Computed values

At the DFT (r2SCAN) level, a TiZnN2(101) slab in I-42d (terminated by a half layer of N over Zn) shows a Δz of surface N (positive away from the slab center) of -0.12 Å. In experiments on CeO2 (Fm-3m), the ionisation energy is 7.55 eV (film, (111) face, photoelectron spectroscopy). At the hybrid DFT (HSE06) level, a (111)-oriented surface of ceria (CeO2) in Fm-3m (terminated by O over Ce, from the bulk band edges) shows an ionisation energy of 7.3 eV. At the DFT (r2SCAN) level, a Rb2Ga2O7B2(010) slab in P21/c (terminated by O over 2 O, from the bulk band edges) shows a CBM depth below vacuum of 2.3 eV. According to DFT (r2SCAN), a TaMg2N3(110) slab in C2/c (terminated by MgN over Mg) has a surface energy of 1.6 J m-2. According to DFT (r2SCAN), the (0001) surface of KLuS2 in R-3m (ending in half a plane of K over S, from the bulk band edges) (remark: The ionisation energy lies outside the usual range, so it may be wrong) has an ionisation energy of 1.8 eV. According to r2SCAN with HSE06 band edges, the C_{O} defect in Mo4Y2O15 in P21/c (Wyck. 4e, frac. coords [0.26, 0.64, 0.38]) (remark: further charges may be stable) has an unpaired electron number in the q = +4 state of 0.00, an unpaired electron number in the q = +2 state of 0.00, an unpaired electron number in the q = +1 state of 1, an unpaired electron number in the q = 0 state of 0.00, an unpaired electron number in the q = -1 state of 1 and an unpaired electron number in the q = -2 state of 0.00. At the r2SCAN+rVV10 level, PbSnIBr3 in Cmcm shows a monolayer ionization energy of 6.39 eV, a monolayer EA of 4.02 eV, a vertical distance between the top and bottom atoms of a layer of 9.01 Å, an interlayer spacing in the crystal of 8.42 Å and a minimum interatomic separation between neighbouring layers of 3.82 Å. At the r2SCAN+U+rVV10 level, a (010)-oriented surface of rokühnite (FeCl2·2H2O) (terminated by 2 H over O and FeCl2) shows a Δz of surface H (positive away from the slab center) of -0.48 Å. According to r2SCAN+rVV10 with HSE06 band edges, the Vac_{S} defect in InRb6P3S14 in C2/c (crystallographic site 8f, atomic coordinates (0.04, 0.48, 0.13)) (remark: From another starting structure this defect rearranged the whole cell, so a lower form exists, its energies are upper limits, and its levels may be wrong) has an acceptor ionization energy (-/0) of 2.58 eV, a (-/0) thermodynamic transition level below the conduction band edge of 0.48 eV, a (2-/-) thermodynamic transition level above the valence band edge of 2.61 eV and a (2-/-) thermodynamic transition level below the conduction band edge of 0.45 eV. According to DD-RSH-CAM, the N_{Se} defect in SnAg2Se2S in Cmc21 has an acceptor ionization energy (-/0) of 0.67 eV and a (-/0) thermodynamic transition level below the conduction band edge of 0.40 eV. At the DFT (r2SCAN) level, a Fe3N2(001) slab in Pbcm (terminated by Fe over N) shows a work function of 4.1 eV. According to DFT (r2SCAN), CuHg2GaS4 in I-4 has a cell volume per atom of 22 Å^3/atom. According to r2SCAN+rVV10, a Bi2Mg2Ba(001) slab in I4/mmm (terminated by a half layer of Ba over Bi, from the bulk band edges) has an ionisation energy of 2.0 eV. According to DFT (r2SCAN), a Ca4CN4(102) slab in Pnma (terminated by N (out of CaN2) over C (out of CaC), Ca (out of CaC), CaN, CaCN2, CaN (out of CaN2) and N) has a Δz of surface N (positive away from the slab center) of -1.58 Å. According to hybrid DFT (HSE06), a BiSrO3(11-20) slab in R3 (terminated by 2 O over O, from the bulk band edges) has an ionisation energy of 5.9 eV. At the DFT (r2SCAN) level, VTi3C2 in Imma shows a formation energy from the elements of -0.7 eV atom⁻¹. At the hybrid DFT (HSE06) level, a Sr2GeO4(011) slab in P21/c (terminated by O over O, O and Ge, from the bulk band edges) shows an ionisation energy of 7.3 eV. At the DFT (r2SCAN) level, Ti diffusing interstitially in Si3N4 (β-phase, charge state +2, unpaired electrons: 2) (remark: this method missed its lab check) shows a migration energy barrier in the [0 0 1] direction of 0.67 eV. According to DFT (r2SCAN), the (100) surface of Gd2CoGe2 in C2/m (ending in half a plane of Gd2Ge2 over Ge) has a work function of 3.4 eV. At the DFT (r2SCAN) level, the (110) surface of Tb3Si2S8I in C2/c (ending in I over Tb) shows a Δz of surface I (positive away from the slab center) of 0.66 Å. At the DFT (r2SCAN) level, a PdSmSb(0001) slab in P63/mmc (terminated by a half layer of Sm over PdSb) shows a surface energy of 1.2 J m-2. At the DFT (r2SCAN) level, a TiNiSi-type CoMnSi(101) slab (terminated by MnSi over Mn) shows a sphere-integrated magnetisation of the outermost manganese atoms of 3.63 μB and a sphere-integrated magnetisation of the outermost cobalt atoms of 1.22 μB. At the DD-RSH-CAM level, the S_{Cd} defect in BeCd3S4 in I-42m (2a (0, 0, 0)) shows a (3+/4+) thermodynamic transition level above the valence band edge of 0.00 eV, a (3+/4+) thermodynamic transition level below the conduction band edge of 3.25 eV, a (0/+) thermodynamic transition level above the valence band edge of 1.02 eV, a donor ionization energy (0/+) of 2.23 eV, an acceptor ionization energy (-/0) of 2.22 eV and a (-/0) thermodynamic transition level below the conduction band edge of 1.03 eV. According to hybrid DFT (HSE06), N_{As}-Ga_{As} in zinc-blende GaAs has a pairing energy (E_F at the VBM, positive if bound) of 0.27 eV, a pairing energy (E_F at midgap, positive if bound) of 0.24 eV, a pairing energy (E_F at the CBM, positive if bound) of 0.15 eV and a pairing energy (neutral defects, positive if bound) of 0.31 eV. According to r2SCAN+rVV10, the (100) surface of LaSe2 in P4/nmm (ending in half a plane of LaSe2 over LaSe2) has a mean of the two principal surface stresses (tension positive) of 0.5 N/m. According to r2SCAN with HSE06 band edges, the La_{i} defect in monoclinic Ti2La2O7 (in the growth regime where the defect forms most readily) (remark: further charges may be stable) has a defect formation energy at mid-gap of -1.20 eV. At the r2SCAN with HSE06 band edges level, interstitial H in LaPdSbO6 in P312 shows a 0–0 transition energy for hole capture starting from charge state 0 of 2.35 eV, a relaxation energy for hole capture in charge state 0 of 1.11 eV, a mean phonon energy E_ph for capture of a hole by the 0 charge state of 43 meV, a lower-bound estimate of the Huang–Rhys parameter S for hole trapping in charge state 0 of 25.5, a ΔE_b (classical, nonradiative hole capture, q = 0) of 0.35 eV and an emission peak energy for radiative hole capture in charge state 0 of 1.25 eV. According to hybrid DFT (HSE06), the (101) surface of MgGa2GeN4 in I-42m (ending in half a plane of Mg over N, from the bulk band edges) has a CBM depth below vacuum of 2.6 eV. At the hybrid DFT (HSE06) level, the (100) surface of Sr2BiV3O11 in P-1 (ending in half a plane of O over O, half a plane of O and V, from the bulk band edges) shows a CBM depth below vacuum of 3.9 eV. According to r2SCAN with HSE06 band edges, the Vac_{Sr} defect in Ta6Sr3Si4O26 in P-62m (in the growth regime where the defect forms most readily) has a defect formation energy at mid-gap of 0.89 eV. At the r2SCAN+rVV10 with HSE06 band edges level, Hg on Mg's site in MgHgSn2P4 in I-4 (in the growth that favours it most) shows a defect formation energy at mid-gap of 0.16 eV. According to DFT (r2SCAN), a PtZnSr3O6(01-12) slab in R-3c (terminated by O over SrZn, from the bulk band edges) has a CBM depth below vacuum of 1.8 eV.